Calculated properties

When NbWS4 (space group P-6m2) (+1.5% biaxial strain in the (0001) plane) is calculated with PBE+D3(BJ), the average DOS within approximately ±0.2 eV of the Fermi level is 0.443 states/eV per atom, the strain energy per atom is 7.269 meV atom⁻¹ and the half-trace of the in-plane stress tensor (compression negative) is 3.963 GPa.
When Cd3S2Se (space group P3m1) is calculated with GGA-PBEsol, the theoretical density is 5.130 g/cm³, the average nearest-neighbor distance ⟨d_NN⟩ is 2.542 Å, the lattice parameter a is 4.183 Å, the c-axis length is 10.26 Å and the Cd-site bond length averaged over the 4 nearest neighbours is 2.564 Å.
When NiAs-type TiS (+0.75% biaxial strain in the (0001) plane) is calculated with PET-OMAD-S (machine-learned potential), the strain energy per atom is 0.996 meV atom⁻¹ and the half-trace of the in-plane stress tensor (compression negative) is 1.457 GPa.
When SiGe (space group Imm2) is calculated with AM05, the calculated minimum direct band gap is 0.449 eV.
When CuAl (space group P4/mmm) (+1% biaxial strain in the (110) plane) is calculated with PET-OMAD-S (machine-learned potential) (remark: doubtful: it relaxed to a cell whose proportions differ from the given one's by over 8%), the average volume per atom is 13.2 Å3/atom. In experiments on unstrained CuAl (C2/m), the volume is 14.03 Å³/atom (diffraction).
When Ti2CaO5 (space group Cmcm) is calculated with r²SCAN, the average volume per atom is 14.9 Å3/atom.
We ran GGA-PBE on Fe4ZrSr (space group F-43m) (no spin) and found that its lattice parameter a is 7.129 Å, its theoretical density is 7.373 g/cm³ and its average nearest-neighbor distance ⟨d_NN⟩ is 2.640 Å.
When Zr3La2Na2O10 (space group I4/mmm) is calculated with B3LYP, the calculated E_g is 5.34 eV.
When RuPbSe4 (space group Cmmm) is calculated with vdW-DF-cx, the magnetization M is 0.00 μ_B/atom.
When V3HfSi4 (space group Pmm2) (-2% biaxial strain in the (100) plane) is calculated with GGA-PBE, the calculated E_g is 0.00 eV.
When SnHfSr2O6 (space group P4/mmm) (at 6 GPa) is calculated with GGA-PBEsol (remark: doubtful), the hole effective mass (harmonic mean over directions) is 1.274 m_0.
When fluorite ZrO2 is calculated with PBE0@PBE, the calculated E_g is 6.06 eV. Experiment gives it a band gap of 5.8 eV (cubic fluorite, indirect).
We ran GGA-PBEsol on ordered K0.5Li0.5O4I (space group R-3m) and found that its lattice parameter a is 5.811 Å, its c-axis length is 19.67 Å, its theoretical density is 3.706 g/cm³, its average nearest-neighbor distance ⟨d_NN⟩ is 1.904 Å, its minimum first-shell distance around Li is 2.353 Å and its d_max from Li to its first coordination shell is 2.353 Å.
When TiBiSc2O6 (space group R32) (at 2 GPa) is calculated with GGA-PBE (remark: doubtful), the average DOS within approximately ±0.2 eV of the Fermi level is 0.277 states/eV per atom and the electron spin polarization in an energy window around E_F is 26.53 %.
When GaAlO3 (space group R-3c) is calculated with GGA-PBEsol, the hole effective mass (harmonic mean over directions) is 0.788 m_0.
When RuNiAg2 (space group P4/mmm) is calculated with GGA-PBE, the average DOS within approximately ±0.2 eV of the Fermi level is 1.138 states/eV per atom, the average band velocity magnitude at E_F is 2.753 10⁵ m/s, the electron spin polarization in an energy window around E_F is -32.36 % and the maximum spin magnetic moment on a single atom is 1.289 Bohr magnetons.
We ran PBE+D3(BJ) on InGa3Se2S2 (space group P3m1) (-2.25% biaxial strain in the (0001) plane) and found that its lattice parameter a is 3.671 Å, its c-axis length is 16.10 Å, its theoretical density is 4.827 g/cm³, its average nearest-neighbor distance ⟨d_NN⟩ is 2.442 Å, its minimum first-shell distance around Ga is 2.372 Å and its d_max from Ga to its first coordination shell is 2.612 Å.
We ran LAK on alpha-quartz GeO2 (space group P3221) (remark: doubtful) and found that its hole effective mass (harmonic mean over directions) is 5.318 m_0.
We ran r²SCAN on Zr5Hf2N7 (space group C2/m) (C2/m order with 38% unlike pairs) and found that its formation energy is -2.00 eV atom⁻¹.
When HfCo2Si (space group P4/mmm) (+1% uniaxial strain along [110]) is calculated with GGA-PBEsol, the lattice parameter a is 2.785 Å, the c-axis length is 6.451 Å, the theoretical density is 10.77 g/cm³, the average nearest-neighbor distance ⟨d_NN⟩ is 2.451 Å, the minimum first-shell distance around Hf is 2.735 Å and the d_max from Hf to its first coordination shell is 2.785 Å.
When ZnGeO2 (space group P4/nmm) is calculated with rev-vdW-DF2, the effective mass of electrons is 0.50 m_0.
We ran HSE06@PBE on orthorhombic SrH2 and found that its calculated E_g is 4.11 eV.
When Co2Tb5C6 (space group R-3m) is calculated with GGA-PBE, the formation energy is 0.41 eV atom⁻¹.
We ran GGA-PBEsol on chalcopyrite MgSiN2 (space group I-42d) and found that its ΔE relative to Pna21 is 28.47 meV atom⁻¹.